Simulation summary

InAlNSb (Cm), +1% (010) biaxial strain | PET-MAD-S 1.6 (machine-learned potential) | mean atomic volume 20.4 Å³ per atom
Sn5ZnO6 (Pmm2), +2% [010] uniaxial strain | r2SCAN+D3(BJ) | unit cell dimension a 3.732 Å | cell length b 11.66 Å | lattice constant c 4.735 Å | density ρ 6.086 g/cm³ | mean nearest-neighbor separation 2.139 Å | shortest Zn–neighbor distance in the first coordination shell 1.963 Å
aluminum nitride (Fm-3m), under 3 GPa | DFT-PBE | mean atomic volume 8.4 Å³ per atom [expt.: AlN (P63mc) at ambient pressure: volume 10.43 Å³/atom (diffraction)]
AgCuAl3 (P2/m), -0.5% uniaxial strain along [100] | DFT-PBEsol | unit cell dimension a 5.266 Å | cell length b 4.147 Å | lattice constant c 7.420 Å | density ρ 5.183 g/cm³ | mean nearest-neighbor separation 2.548 Å | shortest Al–neighbor distance in the first coordination shell 2.534 Å